SnSi7C3Ge5 (R3m) | PET-OMat-S (machine-learned potential) | volume: 18 Å³ per atom
Sc4IrAg2Zn (R-3m), at a pressure of 4 GPa | HSE06 hybrid DFT | volume: 18 Å³ per atom
Hg4Se3S (Pm) | rev-vdW-DF2 | median energy of the optical transitions: 3.456 eV
A15 Cr3Pt (Pm-3n), at a pressure of 2.5 GPa | MN15-L | density of states within about 0.2 eV of the Fermi level: 1.324 states/eV per atom
Nb2Ga3 (P-1) | r2SCAN meta-GGA | volume: 16 Å³ per atom
MnRhNiGa (Pmmm) | DFT (PBEsol) | volume: 13 Å³ per atom
MnFe6Pt (Pmm2) | PBEsol+DMFT | largest lasting moment of a d shell in the paramagnet: 3.331 μB | largest instantaneous moment of a d shell: 3.546 μB
ZrCrSi4C6 (Pmm2) | MACE-MPA-0 (machine-learned potential) | bulk modulus: 191 GPa
layered perovskite Sr2RuO4 (I4/mmm) | DFT-LDA | volume: 13 Å³ per atom [experimental value: volume = 13.56 Å³/atom (diffraction)]
MnAu4Cd3 (I4/mmm) | MACE-MPA-0 (machine-learned potential) | shear modulus (Hill average): 16.46 GPa | Young's modulus (Hill average): 46.51 GPa | elastic constant C11: 131.6 GPa | elastic constant C12: 50.52 GPa | elastic constant C13: 86.49 GPa | elastic constant C33: 94.00 GPa
In2GaAlSb4 (Amm2) | MACE-MPA-0 (machine-learned potential) (remark: without LO-TO splitting) | top optical phonon: 280 cm⁻¹
V6C3N (R3), with the lattice vectors of Ta6C3N | DFT (PBEsol) | density of states within about 0.2 eV of the Fermi level: 0.883 states/eV per atom